First-principles data

Task: estimate the LDA result for intermetallic NaIn<sub>2</sub> (P6<sub>3</sub>/mmc, No. 194).
Answer: lowest zone-centre optic mode frequency (negative when imaginary) 32.15 cm-1

Task: estimate the GGA-PBEsol result for hcp Zn (P6<sub>3</sub>/mmc, No. 194) (+2.4% biaxial strain in the (0001) plane, other dimensions held).
Answer: phonon-limited basal-plane resistivity at 300 K 8.359 μΩ-cm, c-axis ρ<sub>e</sub>-ph at 300 K 6.627 μΩ-cm, total EPC strength λ 0.541 and electron mean free path at 300 K 12.46 nm
When Zn (P63/mmc) is measured, the resistivity is 5.39 μΩ cm (in the basal plane, at 273 K, on a single crystal). When unstrained Zn (P63/mmc) is measured, the resistivity is 6 μΩ cm (along c, heading says room temperature, text says near 0 C) and the electron–phonon coupling constant is 0.38 (by McMillan's formula, from Tc and Debye temperature, mu* = 0.1).